NbWS₄ (space group P-6m2) by r²SCAN+rVV10 => theoretical band gap 0.00 eV
Nb2Mo4IrPt (space group Pm) by SCAN => theoretical band gap 0.00 eV
CoCuAl (space group P3m1) by PBE => theoretical band gap 0.00 eV
TiPd₂NiSi₄ (space group Pm) by PBE => theoretical band gap 0.00 eV
InGaS₂, 2D slab, bilayer, 0° twist, S at the hollow site by HSE06@PBE => theoretical band gap 2.21 eV
Ge2SbBiSe5, sheet, two layers, turned 180°, Se over Sb by HSE06 => theoretical band gap 0.69 eV
Na2O (space group Pn-3m) by TPSS => theoretical band gap 0.83 eV
CsSnBrI2 perovskite (space group P4/mmm) by PBEsol (remark: doubtful: the gap is so narrow that the bands may be crossed or inverted) => theoretical band gap 0.09 eV; vs lab value: CsSnBrI2 (phase not stated): optical gap = 1.37 eV (Tauc plot)
Bi₂SeTe₂, 2D slab, bilayer, parallel stacking, Te over Te by PBE => theoretical band gap 0.55 eV
Ga2AsP (space group P-4m2), 4 + 4 superlattice by GLLB-SC => theoretical band gap 1.78 eV; vs lab value: GaP0.5As0.5 (alloy, F-43m): band gap = 2.05 eV
PdNiSi₂ (space group Pmmn) by optB88-vdW => theoretical band gap 0.00 eV
HfTiZr₂N₄ (space group P2/m), (2+2) SL by PBE => theoretical band gap 0.00 eV
indium monosulfide, 2D slab, two monolayers stacked with a 180° twist, sulfur above indium by HSE06@PBE => theoretical band gap 2.17 eV
AlInB₄P₄As₂ (space group P-4m2), (1+1) SL by HSE06 => theoretical band gap 0.88 eV
ZrNbCN (space group P4mm), (4+4) SL by r2SCAN => theoretical band gap 0.00 eV
tin(IV) sulfide, 2D slab, bilayer, 0° twist, S over deeper-lying S by HSE06+D3(BJ) => theoretical band gap 2.36 eV
RbAu₃PI (space group P3m1) by GW (G₀W₀@PBE) => theoretical band gap 0.39 eV
AlAg (space group P4/nmm), (2+2) SL by PBEsol+SOC => theoretical band gap 0.00 eV
germanium carbide, 2D slab, two monolayers stacked with a 180° twist, carbon above germanium by rev-vdW-DF2 => theoretical band gap 1.82 eV
CaBrCl (space group P2/m), 1 + 1 superlattice by PBE0@PBE => theoretical band gap 7.16 eV
Sn₄SSe₃ (space group Pm) by rev-vdW-DF2 => theoretical band gap 0.61 eV; vs lab value: Sn4SSe3 (alloy, Pnma): band gap = 0.94 eV (300 K)
Sn₂SeS₃ (space group C2) by PBEsol => theoretical band gap 1.50 eV
ZnCdC₂O₆ (space group R32), (2+2) SL by PBE => theoretical band gap 3.27 eV
lead(II) selenide, 2D slab by HSE06 => theoretical band gap 2.73 eV
BaAl₂Ga₂ (space group Fmmm), (3+3) SL by PBEsol => theoretical band gap 0.00 eV
In₂AlGaP₂As₂ (space group Pm), (1+1) SL by HSE03 => theoretical band gap 0.97 eV
simple hexagonal tin by TPSS => theoretical band gap 0.00 eV; vs lab value: Sn (phase not stated): band gap = 0 eV (a metal, no gap)
Cd₂Zn₂S₃Te (space group Pmm2) by PBEsol+D3(BJ) => theoretical band gap 0.29 eV
HgZnSTe (space group P3m1) by PBE+D3(BJ) => theoretical band gap 0.00 eV
LaHO2 (space group P21/m) by HSE03 => theoretical band gap 5.19 eV
Hf₂TiSnC₂O₂ (space group Pm), (2+2) SL by RPBE => theoretical band gap 0.00 eV
zinc-blende GaP (space group F-43m) by mBJ => theoretical band gap 2.38 eV; vs lab value: band gap = 2.25 eV (zincblende, 300 K)